Th₂S₃ (dithorium trisulfide) [Pnma] / r2SCAN+rVV10 / cohesive energy 6.64 eV per atom
CdI2-type cobaltous bromide / RPBE (remark: from a calculation that gave no moduli) / elastic constant C11 42.1 GPa / elastic constant C12 15.3 GPa / elastic constant C13 0.6 GPa / elastic constant C33 1.6 GPa / elastic constant C44 0.0 GPa / elastic constant C66 13.4 GPa
3C-gallium monophosphide / OFR2 / volume 20.1 Å³ per atom [observed: volume 20.24 Å³/atom (diffraction)]
AlTi₄N₃ MAX phase / revTPSS / bulk modulus 209 GPa [observed: bulk modulus 216 GPa (MAX phase)]
CoP (cobalt monophosphide) [Pnma] / rev-vdW-DF2 / isotropic shear modulus 112 GPa / isotropic Young's modulus 283 GPa / isotropic Poisson's ratio 0.263 / elastic constant C11 355 GPa / elastic constant C12 140 GPa / elastic constant C13 122 GPa
Ti₂Ga [P6₃/mmc] / r2SCAN+D4 / lattice constant a 4.508 Å / lattice constant c 5.450 Å [observed: a = 4.51, c = 5.5 Å (Ni2In type, approximate composition, X-ray diffraction)]
jalpaite Ag₃CuS₂ / BEEF-vdW / formation energy -0.08 eV per atom
monoclinic copper monoxide [C2/c] / LDA / formation energy -0.80 eV per atom [observed: formation enthalpy -157.3 kJ/mol (monoclinic)]